bcc lithium / r2SCAN / isotropic shear modulus 4.54 GPa / E_iso 12.2 GPa / effective isotropic Poisson ratio 0.344 / single-crystal elastic constant C11 14.3 GPa / single-crystal elastic constant C12 12.4 GPa / single-crystal elastic constant C13 12.4 GPa; vs experiment: shear modulus 4.22 GPa, Young's modulus 10.7 GPa (298 K, Hill average of elastic constants measured by nanoindentation), Poisson's ratio 0.36 (bcc, polycrystal, derived from measured elastic moduli), C11 13.9 GPa, C12 11.4 GPa (bcc, 298 K)
chalcopyrite zinc tin arsenide / vdW-DF3-opt2 / isotropic shear modulus 30.8 GPa / E_iso 78.2 GPa / effective isotropic Poisson ratio 0.269 / single-crystal elastic constant C11 82.6 GPa / single-crystal elastic constant C12 43.1 GPa / single-crystal elastic constant C13 42.6 GPa; vs experiment: Young's modulus 97.7 GPa